GFN1-xTB (tight binding) predicts that SnSi3 (space group R3m) has a volume of 24.4 Å³ per atom.

PET-OMat-S (machine-learned potential) predicts that Sn2Ge5Si (space group P3m1) (+0.75% uniaxial strain along [0001]) has a volume of 26.7 Å³ per atom.

MACE-MPA-0 (machine-learned potential) gives RbLaSn2O6 (space group P4/mmm) (+0.75% biaxial strain in the (100) plane) a volume of 14.1 Å³ per atom.

PET-OMAD-S (machine-learned potential) gives Al2NP (space group R3m) a volume of 14.9 Å³ per atom.

DFT (LDA) predicts that O1-nickel dioxide (space group P-3m1) has a volume of 9.3 Å³ per atom.

MACE-MPA-0 (machine-learned potential) gives AgTaO3 (silver tantalate) (space group R-3c) a volume of 12.5 Å³ per atom. In experiments on AgTaO3 (R3c), the volume is 12.10 Å³/atom (diffraction).

PET-OMAD-S (machine-learned potential) gives 2H-silicon carbide (space group P63mc) (-2% biaxial strain in the (0001) plane) a volume of 10.0 Å³ per atom. Experimentally, unstrained SiC (P63mc) has a volume of 10.34 Å³/atom (diffraction).

DFT (PBE) predicts that hexagonal lanthanum oxide has a volume of 16.6 Å³ per atom. As measured, La2O3 (Ia-3) has a volume of 18.62 Å³/atom (diffraction).